Computed values

ruthenium ditelluride in P-31m, trigonal | r2SCAN | formation enthalpy: -0.28 eV/atom; vs measured: RuTe2 (pyrite type, Pa-3): formation enthalpy -179 kJ/mol, or -0.618 eV/atom (298 K)
ordered Hf₀.₅Ti₀.₅O₂ in C2/c, monoclinic | r2SCAN | formation enthalpy: -3.58 eV/atom; vs measured: HfTiO4 (orthorhombic alpha-PbO2 type, disordered, Pbcn): formation enthalpy -2034 kJ/mol (powder, 298 K, oxide-melt solution calorimetry with tabulated oxide enthalpies)
PbVO3 in P21/m | r2SCAN+U | formation enthalpy: -2.08 eV/atom
LiSiSe in P-3m1 | r2SCAN+rVV10 | formation enthalpy: -0.74 eV/atom
Ag₃Au₃In in R3, rhombohedral | r2SCAN | formation enthalpy: -0.11 eV/atom
CdInGaGeN4 in Pc | r2SCAN | formation enthalpy: -0.20 eV/atom
alumina in R-3, rhombohedral | r2SCAN | formation enthalpy: -3.22 eV/atom; vs measured: Al2O3 (phase not stated): formation enthalpy -398 kcal/mol (298 K)
Ba3GaBi3PF2 in Pma2 | r2SCAN+rVV10 | formation enthalpy: -1.74 eV/atom
Cu2S in P43212 | HSE06 | formation enthalpy: -0.28 eV/atom; vs measured: Cu2S (α): formation enthalpy -79.5 kJ/mol, or -0.275 eV/atom (298.15 K)
LiCuO₂ in R-3m, rhombohedral | r2SCAN+U | formation enthalpy: -1.25 eV/atom
SbAsS3 in P21 | r2SCAN+rVV10 | formation enthalpy: -0.22 eV/atom
PdBi3 in Pnma | r2SCAN+rVV10 | formation enthalpy: -0.12 eV/atom
GeOF2 in Pna21 | HSE06 | formation enthalpy: -2.18 eV/atom
Ge₁₀Te₃ in Im-3, cubic | r2SCAN+rVV10 | formation enthalpy: 0.00 eV/atom
higher manganese silicide Mn₄Si₇ | r2SCAN | formation enthalpy: -0.24 eV/atom; vs measured: formation enthalpy -308.5 kJ/mol (298 K)
LiYAlB₆ in Pmma, orthorhombic | r2SCAN | formation enthalpy: -0.42 eV/atom
Sr₂Ge₃O₈ in P-3, trigonal | r2SCAN | formation enthalpy: -2.26 eV/atom
Sc₃ZrN₃ in Cm, monoclinic | PBEsol | formation enthalpy: -1.78 eV/atom
Mg₂Ni₉Ge₈ in P-31m, trigonal | r2SCAN | formation enthalpy: -0.27 eV/atom
CoAlO₂ in R-3m, rhombohedral | r2SCAN | formation enthalpy: -2.19 eV/atom
Cs₂Nd₂(SeO₃)(TeO₃)I₄ in P1, triclinic | HSE06 | formation enthalpy: -1.81 eV/atom
InBO₂ in P-6m2, hexagonal | r2SCAN+rVV10 | formation enthalpy: -1.88 eV/atom
GeSbSe in C2/m, monoclinic | r2SCAN+rVV10 | formation enthalpy: -0.09 eV/atom
Cs₃MnO₄ in Pnma, orthorhombic | r2SCAN+U | formation enthalpy: -1.79 eV/atom
tritin tetroxide in P4₂/mbc, tetragonal | r2SCAN | formation enthalpy: -1.56 eV/atom
VCoAlB6 in Pbam | r2SCAN | formation enthalpy: -0.21 eV/atom
SnMo6S8 in R-3 | r2SCAN | formation enthalpy: -0.75 eV/atom
Cs₂PbGe in I4₁/a, tetragonal | r2SCAN | formation enthalpy: -0.35 eV/atom
Tl₂PtSiS₄ in I4/mcm, tetragonal | r2SCAN+rVV10 | formation enthalpy: -0.62 eV/atom
ScHfPd₆ in Fm-3m, cubic | r2SCAN | formation enthalpy: -0.90 eV/atom
ordered Tl₂Hg₀.₅Zn₂.₅Te₄ in C2, monoclinic | r2SCAN | formation enthalpy: -0.42 eV/atom
ThZr₃O₈ in P-42m, tetragonal | r2SCAN | formation enthalpy: -3.78 eV/atom